Q: What does LDA+SOC give for a (001)-oriented film of intermetallic PdAu$_2$ (roughly 12 Å in thickness, outermost Au sites occupied by Ag)?
A: The density of states within about 0.2 eV of the Fermi energy is 0.422 states/eV per atom.

Task: estimate the PBE0@PBE result for a neutral Ge-on-Si antisite (site 4 of 7) in Ge5Si7 [P3m1] (48-atom cell) (remark: doubtful: the k-points may have missed a band edge, or a crossing of bands).
Answer: calculated maximum gap around the Fermi energy 1.643 eV and calculated HOMO-LUMO gap 1.643 eV

Q: What does r²SCAN+D4 give for a neutral B interstitial in barium nitride (Ba$_3$N) [No. 162] (24-atom supercell)?
A: The density of states within about 0.4 eV of the Fermi energy is 0.825 states/eV per atom.

Q: What does DFT (PBE) give for the hcp Sc(0001) surface (d$_{slab}$ = 10.2 Å)?
A: The work function φ is 3.52 eV.
Experimentally, Sc (P63/mmc) has a work function of 3.5 eV.

Q: What does LAK give for Fe substituting for Si (site 2 of 2) in HfZrSi2O8 [I-4m2] (25% Fe)?
A: The total magnetic moment per cell is 4 μ_B and the largest local magnetic moment (spin contribution) is 3.365 μ_B.

Task: estimate the vdW-DF-cx result for a two-dimensional (2D) nanosheet of palladium niobium sulfide (PdNb$_2$S$_6$) [No. 12] (1 monolayer).
Answer: E$_{form}$ -0.95 eV per atom

Task: estimate the PBE+D3(BJ) result for TiNbSe$_2$Te$_2$ [No. 6].
Answer: density of states within about 0.4 eV of the Fermi energy 0.554 states/eV per atom

Task: estimate the DFT (PBEsol) result for neutral antisite Co on the Mo sublattice in intermetallic MoWCo$_4$ [No. 216] (24-atom supercell).
Answer: density of states within about 0.4 eV of the Fermi energy 1.524 states/eV per atom, degree of spin polarisation around E$_F$ -19.25 %, total magnetic moment per cell 9.463 μ_B and largest local magnetic moment (spin contribution) 1.228 μ_B

Task: estimate the DFT (PBE) result for a neutral Zr vacancy defect (3-fold site) in hafnium zirconium nitride (Hf$_2$Zr$_2$N$_3$) [No. 160] (-0.8% biaxial epitaxial strain on (0001) (ordered-phase indexing), 28-atom simulation cell) (remark: doubtful).
Answer: density of states within about 0.4 eV of the Fermi energy 0.417 states/eV per atom

Q: What does HSE06@PBE give for rhombohedral KNbO3 [R3m]?
A: The calculated maximum gap around the Fermi energy is 4.026 eV and the calculated HOMO-LUMO gap is 4.026 eV.

Task: estimate the PBE+D3(BJ) result for a two-dimensional (2D) nanosheet of calcium cadmium iodide (CaCdI$_4$) [No. 10] (2 ML).
Answer: mean NN distance 3.038 Å, separation of the outermost nuclei along the surface normal 10.53 Å and mean spacing of neighbouring layers 6.924 Å

Task: estimate the DFT (PBE) result for neutral antisite Si on the Ge sublattice (site 4 of 7) in SnGe$_7$Si$_4$ [No. 156] (48-atom supercell, elemental reference states).
Answer: E$_f$ 0.03 eV